{"formula": "Y2Si3Ge3", "sg": "C2/m, #12", "case": "2/2 SL", "xc": "PBEsol", "atomic volume [Å³ per atom]": 19.2}
{"formula": "tungsten arsenide (WAs)", "sg": "Pnma, #62", "xc": "PET-OMat-S (machine-learned potential)", "atomic volume [Å³ per atom]": 16.6}
{"formula": "Ga4Se4TeS", "sg": "Pmm2", "case": "2 + 2 superlattice", "xc": "SevenNet-0 (machine-learned potential)", "atomic volume [Å³ per atom]": 29.5}
{"formula": "potassium gold chloride (KAuCl4)", "sg": "C2/c, #15", "xc": "r2SCAN", "atomic volume [Å³ per atom]": 27.8, "expt.": "KAuCl4 (P21/c): volume = 27.61 Å³/atom (diffraction)"}
{"formula": "Ga2TeSSe", "sg": "Cc, #9", "xc": "PET-OMAD-S (machine-learned potential)", "arithmetic mean of the Voigt and Reuss shear moduli [GPa]": 14.97, "Hill-averaged Young's modulus [GPa]": 37.21, "maximum phonon frequency at Γ (simulation cell) [1/cm]": 343.6, "ν_H": 0.243, "polycrystalline longitudinal sound velocity [km s⁻¹]": 3.149, "v_t (polycrystal) [km s⁻¹]": 1.835}
{"formula": "Ca2Sn4Se3S3", "sg": "P2/m", "case": "1 + 1 superlattice", "xc": "r2SCAN", "atomic volume [Å³ per atom]": 25.9}
{"formula": "VWNi8", "sg": "Pmmn", "case": "2 + 2 superlattice", "xc": "PBEsol", "calculated energy band gap [eV]": 0.00}
{"formula": "magnesium zinc oxide (MgZnO2)", "sg": "P4/mmm, #123", "case": "1/1 SL", "xc": "PBEsol0", "atomic volume [Å³ per atom]": 9.3}
{"formula": "NbVFe intermetallic", "sg": "Pmmn, #59", "case": "2/2 SL", "xc": "r2SCAN", "elastic Debye temperature θ_D [K]": 442.7}
{"formula": "magnesium hafnium carbide (MgHf2C)", "sg": "R-3m, #166", "xc": "OFR2", "atomic volume [Å³ per atom]": 17.7}
{"formula": "CuPtAl3", "sg": "P2/c", "case": "2 + 2 superlattice", "xc": "HSE06", "calculated energy band gap [eV]": 0.00}
{"formula": "Zn4SSeTe2", "sg": "I-4, #82", "xc": "Stillinger-Weber (force field)", "C44 [GPa]": 41.62, "ν_H": 0.322, "polycrystalline longitudinal sound velocity [km s⁻¹]": 4.926, "v_t (polycrystal) [km s⁻¹]": 2.524, "elastic Debye temperature θ_D [K]": 288.4}
{"formula": "Fe2CoPdNi4", "sg": "P4/mmm", "case": "1 + 1 superlattice", "xc": "PBEsol+DMFT", "largest paramagnetic-state d-shell local moment at long times [Bohr magnetons]": 2.562, "maximum equal-time d-shell moment [Bohr magnetons]": 2.776}
{"formula": "GeP", "case": "sheet, two layers, parallel, P over P", "xc": "HISS", "calculated E_g^dir [eV]": 3.018}
{"formula": "VSe2H", "case": "sheet, two layers, turned 180°, Se over H", "xc": "r2SCAN", "E_vac − E_CBM [eV]": 4.38}
{"formula": "vanadium tin oxide (VSnO4)", "sg": "Cmmm, #65", "case": "1/1 SL", "xc": "PBEsol", "magnetization M [μB per atom]": 0.17}